Computed values

We ran DFT (r2SCAN) on LuNi in Pnma and found that its formation energy from the elements is -0.4 eV/atom. In experiments on it, the formation enthalpy is -95 kJ/mol, or -0.49 eV per atom (give or take 0.023, by high-temperature direct synthesis calorimetry).